With r²SCAN, we obtain for pyrochlore La₂Hf₂O₇ [Fd3̄m, cubic] a compression modulus of 176 GPa.
Calculations on Ni₂CuIn₆ [I4/mmm, tetragonal] with r²SCAN yield a compression modulus of 85 GPa.
Measurements on KZnF3 (Pm-3m) find a bulk modulus of 80 GPa (adiabatic). Calculations on cubic perovskite KZnF₃ with GGA-PBEsol yield a compression modulus of 80 GPa.
With r²SCAN, we obtain for ZrNiAs [Pnma] a compression modulus of 171 GPa.